1. AuCu3-type YPd₃: r²SCAN+SOC enthalpy of formation -0.9 eV/atom; vs observed: formation enthalpy = -316 kJ/mol, or -0.819 eV per atom (give or take 0.067, by direct synthesis calorimetry)
2. Zr₅Ir₃ (P6₃/mcm), Hf on the Zr site (8-fold site), on 1 of 20 sublattice sites: BLYP DOS within ~0.4 eV of EF 0.874 states/eV per atom
3. BaSr₂Mg (C2/m), Cd on the Mg site, on 1 of 8 sublattice sites: r²SCAN DOS within ~0.4 eV of EF 1.060 states/eV per atom
4. VWMoRu (F-43m), (110) surface, 6.5 Å film: MS1 (remark: doubtful: it includes the strain energy of another functional's geometry) surface energy σ 3.0 J/m²
5. lanthanum fluoride molybdate (LaMoO₄F) (C2/m), P on the O site (site 1 of 3), on 1 of 16 sublattice sites: r²SCAN total spin moment ms of the cell 1 μ_B, largest atomic spin magnetic moment 0.363 μ_B
6. TiMoSiGe (Pmm2), Bi on the Ge site, on 1 of 8 sublattice sites: HSEsol DOS within ~0.4 eV of EF 0.428 states/eV per atom
7. HfZrCTe (P6₃mc), neutral Te vacancy, supercell of 32 atoms: MS-PBEl DOS within ~0.4 eV of EF 0.318 states/eV per atom
8. Sr₃Cu₂Ge₃ (Cmcm): r²SCAN+rVV10 (remark: doubtful: it includes the strain energy of another functional's geometry) enthalpy of formation -0.5 eV/atom
9. Ca₆SeTe₄S (C2/m): HSE06 energy relative to the composition-weighted average of Ca₆SeTe₅ and Ca₆SeS₅ in their C2/m forms 27.09 meV atom⁻¹
10. Zr₄NiPtGe₂Si₂ (Cm): r²SCAN atomic volume 17 Å3/atom
11. Ag3CuAl3 (I4mm), Li substituting for Ag (next to 4 Ag, 5 Al and 4 Cu), 1 in 15: r²SCAN DOS within ~0.4 eV of EF 0.255 states/eV per atom
12. K2SnTeO6 (R3), neutral Te interstitial, 30-atom cell, from the pure elements: PBEsol E_form 3.8 eV
13. Sc₂Ni₆Si, (0001)-oriented film, ≈11-Å-thick layer with the outermost Ni substituted by Fe, indices in the ordered crystal's lattice basis: HISS total magnetic moment per atom 0.8 μB per atom
14. phi-AgIn₂, Lu on the In site, on 1 of 16 sublattice sites: r²SCAN+SOC DOS within ~0.4 eV of EF 0.369 states/eV per atom
15. FeZn₂ (I4₁/amd), (001)-oriented surface, 5.4 Å thin film: PBEsol+DMFT max. long-lived d moment (PM state) 1.833 μ_B, instantaneous d-shell moment (maximum over sites) 2.202 μ_B, m*/m_band 7.281
16. Na₄GaI₅ (C2/m), (100)-oriented surface, 13.1 Å thin film: HISS calculated bandgap energy 3.8 eV
17. MgMoPt6 (P4/mmm), Al substituting for Mg, 1 in 4: r²SCAN a 3.923 Å, lattice constant c 7.885 Å, mean dopant–neighbour distance over the 12 closest atoms 2.781 Å, change in cell volume per atom -0.280 %
18. AISe (AgInSe₂) (R3̄m), Cd on the Ag site, on 1 of 7 sublattice sites: HSE06 (remark: doubtful: it includes the strain energy of another functional's geometry) substitutional energy -1.0 eV
19. LaRuFeP₂ (I4̄m2): PBEsol+DMFT max. long-lived d moment (PM state) 0.225 μ_B, instantaneous d-shell moment (maximum over sites) 1.702 μ_B, m*/m_band 1.187
20. Ti₃GaO (Cmcm): r²SCAN enthalpy of formation -1.5 eV/atom
21. BaCaPt (P4/nmm), (100)-oriented surface, 9.4 Å thin film: r²SCAN mean nearest-neighbour distance 2.966 Å, geometric slab thickness excluding atomic radii 7.656 Å, shortest interatomic distance 2.799 Å
22. La₂PtAl₆Si₄ (R3̄m), Sn on the Si site (site 1 of 2), on 1 of 16 sublattice sites: r²SCAN substitutional energy 0.6 eV
23. zinc monoselenide (ZnSe) (P4₂/mnm), (100)-oriented surface, 10.3 Å thin film: HSE06 calculated lowest direct band-gap energy E_dir 2.912 eV; vs observed: bulk ZnSe (zincblende, F-43m): band gap = 2.7 eV (298 K)
24. Zr₂RuGa₃ (P6₃/mmc), (101̄0)-oriented surface, 13.5 Å thin film: HSE06 calculated bandgap energy 0.0 eV